YAlN2 (P3m1); MACE-MPA-0 (machine-learned potential); enthalpy of formation: -1.27 eV per atom
RuNbN2 (P-6m2); AM05; enthalpy of formation: -0.12 eV per atom
SrMg2N2 (P-3m1), -0.8% equibiaxial strain in (0001); PBEsol; calculated min. direct gap: 1.895 eV
rocksalt LiCl (Fm-3m), +2.4% equibiaxial strain in (001); LDA; CBM effective mass: 0.46 mₑ
InTe-II, -3% (111) biaxial strain, out-of-plane dimension fixed; PW91; calculated electronic band gap: 0.00 eV; vs observed: unstrained InTe (I4/mcm): band gap = 0.22 eV (polycrystal, optical absorption)
ScGaAlN3 (P3m1); PET-OMAD-S (machine-learned potential); enthalpy of formation: -1.17 eV per atom
cubic SnTe, at 6 GPa; r2SCAN+SOC; atomic volume: 29.0 Å³ per atom; vs observed: SnTe (Fm-3m) at ambient pressure: volume = 31.45 Å³/atom (diffraction)
GaP, -2% equibiaxial strain in (111); PBEsol; cell length a: 5.382 angstrom; mass density: 4.293 g/cc; average nearest-neighbor distance: 2.325 angstrom; minimum first-shell distance around Ga: 2.325 angstrom; first-shell Ga bond distance (max.): 2.348 angstrom; (111) out-of-plane strain: 0.852 %; vs observed: unstrained GaP (F-43m): a = 5.451 Å (powder X-ray diffraction); unstrained GaP (cubic -43m, F-43m): density = 4130 kg/m³
TaP (I4_1md); BLYP (remark: without LO-TO splitting); highest Γ-point phonon frequency: 390 cm-1; vs observed: highest zone-centre phonon = 410.9 cm⁻¹ (non-centrosymmetric body-centred tetragonal (NbAs type), single crystal, 300 K, polarized micro-Raman)
Rh3Ni (P-6m2); LDA; enthalpy of formation: 0.08 eV per atom
anti-rutile Ti2N; PET-OMat-S (machine-learned potential); atomic volume: 12.4 Å³ per atom; vs observed: volume = 12.37 Å³/atom (diffraction)
beta-CoGa; PBEsol; electron-phonon coupling constant λ: 0.138; mean free path le of conduction electrons at 300 K: 28.32 nm
NbCo2Ga (P4/mmm); r2SCAN; atomic volume: 12.7 Å³ per atom; vs observed: NbCo2Ga (Fm-3m): volume = 13.17 Å³/atom (diffraction)
Ti2Ag (I4/mmm); EAM (force field); atomic volume: 17.9 Å³ per atom
VRuSi (F-43m); PBEsol; elastic constant C44: 47.45 GPa; VRH Poisson's ratio: 0.407; longitudinal wave velocity of the polycrystalline aggregate: 6.173 km s⁻¹; isotropic aggregate VS: 2.440 km s⁻¹; Debye temperature (elastic): 333.0 K
WMoRhAl5 (P4/mmm); PET-OMat-S (machine-learned potential); G_VRH: 65.78 GPa; VRH Young's modulus: 172.9 GPa; elastic constant C11: 214.3 GPa; elastic constant C12: 153.8 GPa; elastic constant C13: 94.76 GPa; elastic constant C33: 283.4 GPa